Compound & Symmetry & Case & measured & Method & Remark & Result \\
\hline
orthorhombic Na2In3Sn2Pb intermetallic & Pmmm & - & - & GGA-PBE & - & formation enthalpy -0.10 eV/atom \\
rhombohedral Sb2Se3 & - & nanosheet, 2 layers & bulk Sb2Se3 (Pnma): band gap = 1.2 eV (300 K) & HSE06+D3(BJ) & doubtful: the step to a band edge, which was taken from another method's bands, may not hold here & calculated E_g 0.51 eV \\
ZnO & F-43m & neutral O vacancy, 32-atom cell, Zn-rich & - & SevenNet-l3i5 (machine-learned potential) & - & formation energy E_f 1.13 eV \\
θ-CuGa2 & P4/mmm & neutral gallium-site vacancy (VGa), 24-atom cell & - & DFT-LDA & - & D(E) averaged from about 0.4 eV below to about 0.4 eV above E_F 0.300 states/eV per atom \\
trigonal Ga2AlN2As & P3m1 & cadmium dopant on an aluminum site (CdAl), 1 in 4 & - & GGA-PBEsol & - & D(E) averaged from about 0.4 eV below to about 0.4 eV above E_F 0.094 states/eV per atom \\
epsilon-InSe & - & nanosheet, 1 layer & InSe (P-6m2): optical gap = 1.9 eV (film, 2 layers, 300 K, photoluminescence) & HSEsol & - & calculated E_g 2.43 eV \\
VSe2 (vanadium selenide) & - & nanosheet, under +1.6% of biaxial strain in its plane & - & GGA-PBEsol & - & D(E) averaged from about 0.4 eV below to about 0.4 eV above E_F 0.605 states/eV per atom; spin polarization near E_F -0.82 %; largest atomic spin magnetic moment 0.445 μ_B \\
tetragonal CoCu2 intermetallic & I4/mmm & (001) surface plane, 5.5 Å film & - & GGA-PBE & - & vacuum work function 4.58 eV \\